Within RPBE, Zr2CO [Fd-3m] (remark: doubtful: it includes the strain energy of another functional's geometry) is found to have a formation enthalpy of -1.74 eV/atom.
Within PBE+D3(BJ), trigonal Al4TeSe2S [P3m1, No. 156] is found to have a mean atomic volume of 25.2 A^3/atom.
In experiments on BaFeO3 (Pm-3m), a = 3.97 Å (cubic perovskite, powder). In experiments on BaFeO3 (perovskite type), the density is 6.303 g/cm³ (X-ray cell volume). Within PBEsol, cubic BaFeO3 [Pm-3m] is found to have a unit-cell edge length a of 3.891 Å, a density of 6.800 g/cm^3, an average nearest-neighbor distance of 2.106 Å, a minimum first-shell distance around Fe of 1.945 Å and a maximum first-shell Fe–neighbour separation r_max of 1.945 Å.
Within PBEsol, AlCu [Cmmm] is found to have a density of states N(E) averaged over approximately EF ± 0.2 eV of 0.265 states/eV per atom and a ⟨vF⟩ of 8.521 10⁵ m/s.
orthorhombic NbMo3S8 [Pmm2, No. 25] (+4.5% [001] uniaxial strain) was studied in r2SCAN+D3(BJ), where its density of states N(E) averaged over approximately EF ± 0.4 eV equals 0.217 states/eV per atom, its E_strained − E_unstrained equals 21.72 meV atom⁻¹ and its tension-positive uniaxial stress equals 8.455 GPa.
rhombohedral CdZnSe2 [R3m, No. 160] (+1% equibiaxial strain in (0001)) was studied in LDA (remark: without LO-TO splitting), where its highest phonon wavenumber at q = 0 (without LO–TO splitting) equals 218 1/cm.
Within LDA, orthorhombic CdSn3O4 [Pmm2, No. 25] (pressurized to 4.5 GPa) (remark: doubtful) is found to have a density of states N(E) averaged over approximately EF ± 0.2 eV of 0.137 states/eV per atom.
Within PW91, monoclinic Y3In4N7 [C2/m, No. 12] is found to have an electron band mass of 0.16 mₑ.